r2SCAN predicts that spinel CdIn2O4 has a mean atomic volume of 14.0 A^3/atom. Experimentally, it has a volume of 13.75 Å³/atom (diffraction).
PET-OMat-S (machine-learned potential) predicts that rock-salt YS [Fm-3m] has a mean atomic volume of 21.1 A^3/atom. Experimentally, it has a volume of 20.65 Å³/atom (diffraction).
PET-MAD-S 1.6+D3(BJ) (machine-learned potential) gives In4P3As [I2_12_12_1] a mean atomic volume of 26.0 A^3/atom.
PET-MAD-S 1.6 (machine-learned potential) predicts that GeSiO4 [Pmn2_1] has a mean atomic volume of 8.5 A^3/atom.
r2SCAN gives HfZr3Si3Ge [Pm] a mean atomic volume of 17.8 A^3/atom.
PBEsol predicts that zinc-blende MgSe [F-43m] has a mean atomic volume of 26.2 A^3/atom.
LDA predicts that Ti2Ag [I4/mmm] has a mean atomic volume of 16.0 A^3/atom.
PET-OMat-S (machine-learned potential) predicts that face-centered cubic K has a mean atomic volume of 73.6 A^3/atom. Experiment gives K (Im-3m) a volume of 72.23 Å³/atom (78 K, diffraction).
PBE gives Ti4Mn2BeOs [P4/mmm] a mean atomic volume of 13.6 A^3/atom.
MACE-MPA-0 (machine-learned potential) predicts that Al2BN3 [Cmc2_1] has a mean atomic volume of 8.8 A^3/atom.
PBE predicts that Ti4TaMo2Al9 [Pmmm] has a mean atomic volume of 15.9 A^3/atom.
LDA gives AgNO2 [Imm2] a mean atomic volume of 11.9 A^3/atom. Experiment gives AgNO2 (Imm2) a volume of 14.10 Å³/atom (diffraction).